First-principles data

| Formula | Symmetry | Theory | Volume per atom [A^3/atom] | experimental value |
|---|---|---|---|---|
| SnCd3S4 | I-42m | HSE06 | 27.5 | - |
| Ni2 Si3 | No. 116 | r²SCAN | 12.6 | - |
| C1 Si7 | No. 12 | GFN1-xTB (tight binding) | 21.3 | - |
| ordered Hf0.5Ti0.5PdCuAl | No. 115 | AM05 | 14.6 | - |
| Bi1 Lu1 O4 | No. 13 | r²SCAN | 12.6 | - |
| Ge1 Ni2 Pd2 Ti1 | No. 99 | r²SCAN | 13.9 | - |
| Ag6 Mg7 Rh2 Sc1 | No. 107 | LDA | 16.4 | - |
| Ca2 Ga4 Ge4 La1 Y1 | No. 12 | HSE06 | 22.9 | - |
| Bi1 In2 Sb3 | No. 187 | PET-OMat-S (machine-learned potential) | 29.6 | - |
| Al3 Cu1 Ni1 Pt3 | No. 107 | PET-OMat-S (machine-learned potential) | 14.3 | - |
| Sb2TeSe2 | C2/m | r2SCAN+D3(BJ) | 29.1 | Sb2TeSe2 (R3m): volume 28.79 Å³/atom (diffraction) |
| Cd1 O3 Sr2 | No. 71 | AM05 | 16.3 | - |
| Cl6 Fr2 Te1 | No. 225 | MS2 | 34.2 | - |
| ordered MgZr0.25Ti0.75O3 | No. 2 | r²SCAN | 10.2 | - |
| Cd1 S1 Te2 Zn2 | No. 8 | HSE06 | 27.7 | - |
| NaLiTe | Pnma | PET-MAD-S 1.6 (machine-learned potential) | 24.4 | volume 25.07 Å³/atom (diffraction) |
| Cu4 Na1 S4 | No. 164 | GGA-PBEsol | 16.4 | - |
| Cd1 Pb1 Se4 Sn2 | No. 12 | GGA-PBEsol | 26.0 | - |
| Ag1 Cu1 Li4 | No. 38 | PET-MAD-S 1.6 (machine-learned potential) | 14.9 | - |
| ordered Hf0.5Zr0.5Zn2 | No. 71 | r²SCAN | 16.8 | - |
| orthorhombic Ti3Sn | - | GGA-PBEsol | 17.3 | - |
| Si4 Ta1 Ti3 V4 | No. 107 | GGA-PBEsol | 14.2 | - |
| Al2 Br4 I2 Sn1 | No. 1 | rev-vdW-DF2 | 35.4 | - |
| Mg3Rh2NiIn3 | P-62m | GGA-PBEsol | 17.2 | - |